LiCu2 (P-3m1) by optB86b-vdW → volume 12.1 Å³/atom
AlReO4 (P2/c) by r2SCAN → volume 9.5 Å³/atom
CaMo2Al4 (I4/mmm) by r2SCAN → volume 17.4 Å³/atom
Lu(SeO3)F (P21/m) by r2SCAN+rVV10 → volume 15.7 Å³/atom
NiAl2 (Fm-3m) by r2SCAN → volume 14.9 Å³/atom
NaGaOSe (P63/m) by r2SCAN → volume 26.5 Å³/atom
K3CoF6 (potassium hexafluorocobaltate(III)) (Fm-3m) by r2SCAN+U → volume 15.7 Å³/atom
SnSb2Te (R-3m), spin polarisation off by r2SCAN+rVV10 → volume 29.9 Å³/atom
RbGaSiF6 (F-43m) by r2SCAN+rVV10 → volume 15.1 Å³/atom
Ga(NH3)H3 (ammonia gallane) (Pmn21) by HSE06+D3 → volume 10.9 Å³/atom
Re2Cu (P63/mmc) by PBE → volume 14.3 Å³/atom
CaSiBr (P-3m1) by LDA → volume 24.3 Å³/atom
Ba2SrBr6 (I4/mmm) by r2SCAN+rVV10 → volume 36.0 Å³/atom
YPb2 (Cmcm) by r2SCAN → volume 28.5 Å³/atom; vs observed: volume 27.77 Å³/atom (diffraction)
HfNiP (P-6m2) by r2SCAN → volume 14.3 Å³/atom
HfBeZn (P63/mmc) by r2SCAN → volume 14.8 Å³/atom